Crystal	Space group	Functional	Theoretical energy gap [eV]	experimental value
B2TaW2	P4/mbm	r2SCAN meta-GGA	0.0	-
Fe2GdH6	F-43m	HSE06 hybrid DFT	1.3	-
Al2BaTe4	P4/nbm	DD-r²SCANH with spin-orbit coupling	2.5	-
OsTe3Th	Cmcm	HSE06 hybrid DFT	0.7	-
CdLa2Se4	I-42d	GW (G₀W₀@r²SCAN)	2.1	-
AsCuISc	P-3m1	HSE06 hybrid DFT	1.3	-
KO2Sb	C2/c	HSE06 hybrid DFT	2.8	-
fergusonite lanthanum niobate	C2/c	HSE06 hybrid DFT	5.4	optical gap = 4.35 eV (from a fit that allows for excitons, at an unstated temperature, by diffuse reflectance, on a powder)
lithium indium sulfide	Pmc21	HSE06+D3	3.2	LiInS2 (Pna21): band gap = 3.54 eV (single crystal)
Rb3TeF	Pm-3m	an optimally tuned hybrid with spin-orbit coupling	4.0	-
calcium chloride iodide	P213	DD-RSH-CAM with spin-orbit coupling	6.5	-
Ca5MgO18Ti6	P3	DD-r²SCANH	5.1	-